Simulation summary

Q: What does r²SCAN give for SrLaCuO4 [Cmmm] (-0.8% (001) biaxial strain)?
A: The a is 5.376 Å, the lattice parameter b is 12.50 Å, the unit cell dimension c is 5.446 Å, the density is 6.428 g cm⁻³, the nearest-neighbor distance averaged over all atoms is 2.103 Å and the shortest La–neighbor distance in the first coordination shell is 2.333 Å.

Task: estimate the r²SCAN result for ZrTi3Si3Ge [Pm].
Answer: shortest Ti–neighbor distance in the first coordination shell 2.549 Å and distance from Ti to its farthest first-shell neighbor 2.900 Å

Q: What does PBEsol give for TaNb3Se8 [Cmmm]?
A: The ΔHf is -0.7 eV atom⁻¹.

Task: estimate the PBE result for marcasite-type RuSb2 (+1.2% (001) biaxial strain).
Answer: distance from Ru to its farthest first-shell neighbor 2.694 Å and out-of-plane strain normal to (001) -0.589 %

Q: What does PBE+U give for Ba2GdB16C2 [P4/mmm]?
A: The a is 4.220 Å and the unit cell dimension c is 12.20 Å.

Q: What does r²SCAN give for BiIn2GaO6 [R3]?
A: The computed smallest valence-to-conduction band gap at the same k-point is 2.815 eV.

Task: estimate the PBE result for Fe6CoPt [P4/mmm] (under uniaxial strain of -3% in the [110] direction, other dimensions fixed) (remark: doubtful).
Answer: elastic strain energy 9.655 meV atom⁻¹

Q: What does optB88-vdW give for Cs2MnFeS4 [Imm2] (-3% biaxial strain in the (001) plane, other dimensions held) (remark: not the ground state; doubtful)?
A: The DOS near EF (about ±0.2 eV) is 0.304 states/eV per atom and the spin polarization P close to the Fermi level is 2.28 %.

Q: What does PET-OMat-S (machine-learned potential) give for TaWN2 [Pmm2] (+3% (100) biaxial strain)?
A: The V/N is 11 A^3/atom.

Q: What does r²SCAN give for Sc2Ru3Ni3C2 [P-4m2] ((001) in-plane biaxial strain of +2%, no out-of-plane cell relaxation)?
A: The DOS near EF (about ±0.2 eV) is 0.644 states/eV per atom, the elastic strain energy is 15.34 meV atom⁻¹ and the half-trace of the in-plane stress tensor (compression negative) is 9.397 GPa.

Q: What does SevenNet-l3i5 (machine-learned potential) give for Ga2AlP3 [I-4m2]?
A: The V/N is 21 A^3/atom.

Q: What does r²SCAN give for LuInGa2O6 [Cm]?
A: The computed band gap is 2.2 eV.

In experiments on CdCO3 (R-3c), the density is 5.0265 g/cm³ (calcite type (otavite), 299 K, X-ray diffraction) and a = 4.92, c = 16.295 Å (powder XRD).
Task: estimate the r²SCAN result for otavite (CdCO3).
Answer: density 4.944 g cm⁻³, nearest-neighbor distance averaged over all atoms 1.494 Å, a 4.963 Å, unit cell dimension c 16.29 Å and ⟨d⟩ from the Cd site to its 6 NNs 2.305 Å

Q: What does LDA give for TaV2MoO6 [R3]?
A: The V/N is 10 A^3/atom.

In the lab, AgGaS2 (I-42d) shows a volume of 21.15 Å³/atom (diffraction).
Task: estimate the vdW-DF2 result for chalcopyrite AgGaS2 [I-42d].
Answer: V/N 25 A^3/atom

Task: estimate the HSE06@PBE result for InAl5N6 [P3m1].
Answer: computed band gap 2.5 eV

Task: estimate the PBE result for FePtNi6 [P4/mmm] (uniaxially strained by -0.75% along [001]).
Answer: DOS near EF (about ±0.2 eV) 1.264 states/eV per atom, spin polarization P close to the Fermi level -66.42 %, largest single-site spin moment (m_max) 2.867 Bohr magnetons, elastic strain energy 0.332 meV atom⁻¹ and tension-positive uniaxial stress -1.154 GPa

Q: What does rev-vdW-DF2 give for LuH2 [Fm-3m] (in the LaH2 lattice)?
A: The bulk modulus B0 is 15 GPa.

Q: What does CHGNet 0.3.0 (machine-learned potential) give for SiWO5 [Pm] (remark: without LO-TO splitting)?
A: The highest Γ-point phonon frequency is 988 cm-1.

Q: What does PBEsol give for InHgH2O2 [C2] (remark: doubtful)?
A: The a is 8.395 Å.

Task: estimate the PBE result for Mg2ZnO3 [P-3m1] (+2.4% (0001) biaxial strain).
Answer: average electron effective mass 0.31 m0

Q: What does rev-vdW-DF2 give for FeI2 [P-3m1] (under uniaxial strain of +2% in the [11-20] direction, other dimensions fixed)?
A: The computed band gap is 0.0 eV.

Q: What does PET-OMat-S (machine-learned potential) give for In2GaSb3 [Imm2] (+1.2% uniaxial strain along [100])?
A: The V/N is 34 A^3/atom.

Task: estimate the PBE result for Zr4Si5P3 [Pm] (in the Zr4As5P3 lattice).
Answer: DOS near EF (about ±0.4 eV) 0.421 states/eV per atom

Q: What does PBEsol give for PtCo3Si4 [Amm2]?
A: The ΔHf is -0.5 eV atom⁻¹.

Task: estimate the rigid-ion Morse (force field) result for Ca2CuFeO4 [P4/mmm] (+2.4% (001) biaxial strain) (remark: doubtful: it relaxed to a cell whose proportions differ from the given one's by over 8%).
Answer: V/N 12 A^3/atom

In experiments on unstrained Fe0.3333Co0.3333Ni0.3333 (alloy, Fm-3m), the saturation moment per atom is 1.7 μB (5 K, SQUID magnetometry).
Q: What does PBEsol give for FeCoNi [P3m1] (under uniaxial strain of +2% in the [0001] direction, other dimensions fixed)?
A: The magnetic moment per atom is 1.6 μ_B/atom.

Task: estimate the PET-MAD-S 1.6 (machine-learned potential) result for TiSn4S8Se2 [P3m1] (remark: doubtful: it includes the strain energy of another functional's geometry).
Answer: ΔHf -0.7 eV atom⁻¹

Experimentally, unstrained RbBe2BO3F2 (R32) has an optical gap of 7.75 eV (UV absorption edge).
Task: estimate the HSE06@PBE result for RbBe2BO3F2 [R32] (in the CsBe2BO3F2 lattice).
Answer: computed band gap 7.4 eV

Task: estimate the PBE result for Ga4PAs3 [Cm].
Answer: V/N 23 A^3/atom

Q: What does PET-OMat-S (machine-learned potential) give for Zr2SiGe [Pmmm]?
A: The V/N is 19 A^3/atom.

Q: What does PBE give for Si5C4Ge [R3m] (at 2.5 GPa) (remark: doubtful: the cell's symmetry or starting geometry may have kept it from a lower structure)?
A: The V/N is 12 A^3/atom.